Calculated properties

r-BS (R-3m, #166) by optB86b-vdW -> magnetization M 0.00 μB/atom
monoclinic K3Ni2SbO6 (C2/m, #12) by r²SCAN+U -> crystallographic density Dx 4.89 g/cm³, ΔE vs. competing phases 8 meV per atom
tetragonal YRhC (P42/mmc, #131) by r2SCAN -> crystallographic density Dx 6.85 g/cm³, ΔE vs. competing phases 69 meV per atom, cohesive energy of the solid 6.25 eV atom⁻¹, total density of states (TDOS) at EF 0.48 per eV per atom
monoclinic ordered Ge0.5Si0.5As (Cm, #8) by r2SCAN -> r2SCAN electronic dielectric constant 4.89
tetragonal La4BiO4I (P4/mmm, #123), temperature: 300 by Boltzmann equation in PET-MAD, on a structure that the potential relaxed and DFT didn't -> average lattice thermal conductivity at room temperature from the Boltzmann transport equation with a machine-learned potential 4.23 W/mK, lattice thermal conductivity along the most conductive direction at room temperature from the Boltzmann transport equation with a machine-learned potential 5.92 W/mK, lowest directional lattice thermal conductivity at room temperature from the Boltzmann transport equation with a machine-learning interatomic potential 0.86 W/mK, max-to-min anisotropy ratio of the phonon thermal conductivity at room temperature from BTE calculations with a machine-learned force field 6.89, MLIP-BTE average κ_lat at room temperature with no isotope scattering 4.24 W/mK, phonon ⟨Γ/ω⟩ at room temperature (MLIP, BTE) 1.60 %
BaZrO3 (R-3), no spin by r²SCAN+rVV10 -> cell volume per atom 16.2 Å³/atom [expt.: BaZrO3 (Pm-3m): volume 14.73 Å³/atom (diffraction)]
hexagonal Nd(OH)3 (P63/m, #176), (12-30) slab by r²SCAN+rVV10 -> surface energy per unit area 0.64 J/m^2
monoclinic BiSn4PTe4 (C2/m, #12), temperature: 300 by PET-OMat, anharmonic (SCPH), on a structure that the potential relaxed and DFT didn't -> anharmonicity score at room temperature for classical nuclei from SCPH with an ML potential 0.36
monoclinic Cs2Ge2Te5 (C2/c, #15) by r²SCAN+rVV10 -> magnetization M 0.00 μB/atom
cubic La4MgRu (F-43m, #216) by r²SCAN, from the optical spectrum -> Drude plasma energy ħω_p 1.28 eV
Mg2TiS4 (Imma) by HSE06 with spin-orbit coupling where it matters, over all directions -> CBM effective mass 0.72 m_0
tetragonal CdZn2As2 (I41/acd, #142), temperature: 300 by Boltzmann equation in r²SCAN+rVV10 -> r2SCAN+vdW average phonon linewidth-to-frequency ratio at room temperature 9.4 %
CaPo (Fm-3m) by HSE06 -> theoretical bandgap 2.12 eV
K4Ga13GeSb4P5 (I-4), no spin by r2SCAN -> cell volume per atom 23.7 Å³/atom
A15 Nb3Ga (Pm-3n) by r2SCAN -> crystallographic density Dx 8.41 g/cm³, ΔE vs. competing phases 45 meV per atom, cohesive energy of the solid 5.75 eV atom⁻¹, total density of states (TDOS) at EF 1.54 per eV per atom
rhombohedral SrCuZn2 (R-3m, #166) by PBEsol -> cell volume per atom 21.1 Å³/atom
YCrO4F (C2/m) by r2SCAN -> magnetization M 0.00 μB/atom
orthorhombic ordered Cs0.75K0.25Se (Immm, #71) by HSE06 -> HSE06 hole complexity factor 1.5, HSE06 hole effective mass along the lightest direction 1.57 m_0, mh* in the heaviest direction (HSE06) 6.65 m_0, minimum vertical separation between the two highest valence bands near the VBM (HSE06) 0.06 eV, assured valence-band Fermi surface complexity factor Nv*K* from HSE06 1.5, assured hole density-of-states effective mass (HSE06) 3.95 m_0
GaSe2 (P21/c) by r²SCAN+rVV10 -> theoretical bandgap 0.61 eV
orthorhombic Co2Cu (Immm, #71) by r2SCAN -> formation energy per atom 0.12 eV atom⁻¹
LaIrAs (I41md) by r²SCAN, from the optical spectrum -> Drude plasma energy ħω_p 3.05 eV
monoclinic HfZr2Ta2O11 (C2, #5), O vacancy defect by the study of a defect (r²SCAN, against HSE06's band edges) -> defect formation energy at mid-gap under the most favorable growth conditions -0.47 eV
trigonal Al2BiSb2 (P3m1, #156) by r2SCAN -> cell volume per atom 31.0 Å³/atom
monoclinic AlSiAsO5 (C2/c, #15), temperature: 300 by Boltzmann equation in PET-MAD, on a structure that the potential relaxed and DFT didn't -> average lattice thermal conductivity at room temperature from the Boltzmann transport equation with a machine-learned potential 5.32 W/mK, lattice thermal conductivity along the most conductive direction at room temperature from the Boltzmann transport equation with a machine-learned potential 7.56 W/mK, lowest directional lattice thermal conductivity at room temperature from the Boltzmann transport equation with a machine-learning interatomic potential 2.66 W/mK, max-to-min anisotropy ratio of the phonon thermal conductivity at room temperature from BTE calculations with a machine-learned force field 2.84, MLIP-BTE average κ_lat at room temperature with no isotope scattering 5.33 W/mK, relative coherence contribution to the lattice thermal conductivity at room temperature (BTE, machine-learned potential) 8.86 %
tetragonal SrThV2O8 (I-4, #82), temperature: 300 by HSE06 -> largest eigenvalue of the κl tensor at room temperature (HSE06 + BTE) 3.53 W/mK, average lattice thermal conductivity without isotope scattering at room temperature from the Boltzmann transport equation using HSE06 3.23 W/mK, relative contribution of four-phonon processes to the scattering of heat-carrying modes at room temperature, from the Boltzmann transport equation with HSE06 4.1 %, phonon mean-free-path at a normalised accumulated thermal conductivity of 0.5 at room temperature (Peierls–Boltzmann equation, HSE06) 21.8 nm, lattice thermal conductivity κa at room temperature (Boltzmann transport, HSE06 hybrid functional) 3.53 W/mK, κL along b at room temperature (BTE, HSE06) 3.53 W/mK
AtBr (Pnma) by HSE06+D3 -> HSE06 maximum zone-center phonon frequency without the non-analytical term correction 196 cm^-1, fraction of the total IR intensity in the strongest line (HSE06) 40 %, integrated molar absorption coefficient of the strongest IR line at the HSE06 level 81 km/mol per formula unit, total IR intensity per unit volume (HSE06) 2.84 km/mol per Å³, HSE06 frequency of the most intense IR mode 188 cm^-1
monoclinic CaMg2(CO3)3 (Cc, #9) by r2SCAN -> formation energy per atom -2.25 eV atom⁻¹
SrCaN4 (I41/amd) by r2SCAN -> magnetization M 0.00 μB/atom
trigonal RbLi2ErCl6 (P312, #149) by HSE06 (remark: 4f levels left out) -> theoretical bandgap 6.89 eV
orthorhombic La2Si7C5N4F2 (Cmc21, #36) by r2SCAN -> magnetization M 0.00 μB/atom
HfTa2Nb5 (Cmmm) by r2SCAN -> magnetization M 0.00 μB/atom
Sn2Ta2O7 (P1), no spin by r2SCAN -> cell volume per atom 13.9 Å³/atom [expt.: Sn2Ta2O7 (Fd-3m): volume 13.08 Å³/atom (diffraction)]